AuCu3-type TmTl3: calculated and measured properties

Volume: calculated: PBE 26.93 Å³/atom; r2SCAN 25.89 Å³/atom | expt.: 25.22 Å³/atom (diffraction)